DFT-PBE run on L12 Fe3Pt in Pm-3m, #221 finished: electronic density of states near the Fermi level (within about 0.2 eV) = 1.007 states/eV per atom, spin polarization ratio near the Fermi energy = -64.55 %, maximum local spin moment = 2.682 Bohr magnetons [measured: ordered moment 2.7 μB (for Fe)]
DFT-r2SCAN run on O8Ti3Zr (010) in Cmmm, #65, 9.8 Å thick finished: CBM depth below vacuum = 5.5 eV